First-principles data

Within vdW-DF-cx, chalcopyrite LiInTe2 is found to have a calculated band gap of 1.43 eV. Experiment gives it a band gap of 1.5 eV (tetragonal, direct).
antifluorite Rb2S (space group Fm-3m) was studied in r2SCAN, where its lattice constant a equals 7.770 Å. In experiments on it, a = 7.65 Å.